Q: What does GFN1-xTB (tight binding) give for titanium niobium sulfide (TiNb3S8) (P-3m1) (under biaxial strain of -3% in the (0001) plane) (remark: doubtful: it relaxed to a cell whose proportions differ from the given one's by over 8%)?
A: The atomic volume is 14.8 A^3/atom.

Q: What does BEEF-vdW give for Ti2WMn3 intermetallic (P4/mmm)?
A: The atomic volume is 13.3 A^3/atom.

Task: estimate the SevenNet-l3i5 (machine-learned potential) result for Ti4PtGa intermetallic (I422) (under biaxial strain of +1.6% in the (110) plane).
Answer: atomic volume 17.0 A^3/atom

Q: What does GGA-PBEsol give for BaMgLa2O5 (Immm)?
A: The atomic volume is 15.2 A^3/atom.

Q: What does GGA-PBEsol give for CrSn2 intermetallic (P6222) (under biaxial strain of -1.5% in the (0001) plane)?
A: The atomic volume is 19.1 A^3/atom.
Measurements on unstrained CrSn2 (Fddd) find a volume of 19.60 Å³/atom (diffraction).

Task: estimate the rev-vdW-DF2 result for titanium tantalum niobium carbide (Ti2Ta2Nb2C3) (C2/m) (under biaxial strain of +1.5% in the (001) plane).
Answer: atomic volume 13.9 A^3/atom

Q: What does PET-MAD-S 1.6 (machine-learned potential) give for WCr10 intermetallic (C2/m) (under biaxial strain of +1% in the (010) plane)?
A: The atomic volume is 12.1 A^3/atom.

Q: What does PET-MAD-S 1.6 (machine-learned potential) give for Sn (Cmcm) (-1.5% biaxial strain in the (001) plane)?
A: The atomic volume is 37.7 A^3/atom.
Experiment gives unstrained Sn (I41/amd) a volume of 27.05 Å³/atom (diffraction).

Task: estimate the GGA-PBEsol result for ordered Ba0.5Ca0.5RhO4 (C2).
Answer: atomic volume 15.0 A^3/atom

Q: What does GGA-PBEsol give for Os2Sb2TeS (P-1) (-2.4% uniaxial strain along [010])?
A: The atomic volume is 20.0 A^3/atom.

Q: What does r2SCAN+D3(BJ) give for Hf2Sn3Se10 (C2/m) (+1.5% biaxial strain in the (001) plane)?
A: The atomic volume is 26.7 A^3/atom.

Q: What does r²SCAN give for La2Zn5Al3 intermetallic (P-4m2) (at a pressure of 3 GPa)?
A: The atomic volume is 19.2 A^3/atom.

Q: What does GGA-PBEsol give for Ti3Re8Al intermetallic (P3m1) (under biaxial strain of +1.5% in the (0001) plane)?
A: The atomic volume is 16.1 A^3/atom.

Q: What does PET-MAD-S 1.6+D3(BJ) (machine-learned potential) give for Bi2Te3 (C2)?
A: The atomic volume is 35.6 A^3/atom.
As measured, Bi2Te3 (R-3m) has a volume of 33.87 Å³/atom (diffraction).

Task: estimate the HSE06 result for chalcopyrite As2CdSi (-1% uniaxial deformation along [001]).
Answer: atomic volume 23.9 A^3/atom

Q: What does r²SCAN give for Co2Pt4AuCu intermetallic (P4mm) (under biaxial strain of -1.5% in the (110) plane)?
A: The atomic volume is 14.0 A^3/atom.